orthorhombic Sr4SSe3 (Cmmm) was studied in r2SCAN+rVV10, where its atomic volume equals 30 Å^3/atom.
Within r²SCAN, tetragonal intermetallic Pd5SnPb (P4/mmm) (uniaxial [001] strain of +0.5%) is found to have an atomic volume of 18 Å^3/atom.
Within r2SCAN-L, FePtAl2 (P4/mmm) is found to have an atomic volume of 13 Å^3/atom.
orthorhombic W3TaB4 (tungsten tantalum boride) (Amm2) (biaxial ε∥ = +3%, (100) plane) was studied in PET-MAD-S 1.6 (machine-learned potential), where its atomic volume equals 11 Å^3/atom.
monoclinic Sc3BiSeO5 (P21/m) was studied in MACE-MPA-0 (machine-learned potential), where its atomic volume equals 15 Å^3/atom.
tetragonal WTiO4 (tungsten titanium oxide) (I41md) (biaxial ε∥ = +2.4%, (001) plane) was studied in PET-MAD-S 1.6 (machine-learned potential), where its atomic volume equals 11 Å^3/atom.
Within GGA-PBEsol, orthorhombic intermetallic Mo3Pt5 (Cmmm) is found to have an atomic volume of 15 Å^3/atom.
orthorhombic SnGe4Se5 (Immm) was studied in SOGGA11, where its atomic volume equals 22 Å^3/atom.
CsKNa2Mg4P4 (I4mm) was studied in r²SCAN, where its atomic volume equals 26 Å^3/atom.
orthorhombic intermetallic LaFeCo (Imma) was studied in GGA-PBEsol (remark: doubtful: it relaxed to a cell whose proportions differ from the given one's by over 8%), where its atomic volume equals 16 Å^3/atom.
Within r²SCAN, HfWO4 (P-421m) is found to have an atomic volume of 12 Å^3/atom.
Within SG4, tetragonal Zn2GeO4 (I-42d) is found to have an atomic volume of 12 Å^3/atom. As measured, Zn2GeO4 (R-3) has a volume of 13.41 Å³/atom (diffraction).
Within PET-MAD-S 1.6 (machine-learned potential), PbCdSe2 (I-42d) is found to have an atomic volume of 34 Å^3/atom.
InAl3N3Sb (P3m1) was studied in r2SCAN+rVV10, where its atomic volume equals 15 Å^3/atom.
KLuTe2 (P63/mmc) was studied in CAM-B3LYP+SOC, where its atomic volume equals 35 Å^3/atom.
Within PET-OMat-S (machine-learned potential), ZrTiPd2Si2 (P-4m2) (P-4m2 order with 100% unlike pairs) is found to have an atomic volume of 18 Å^3/atom.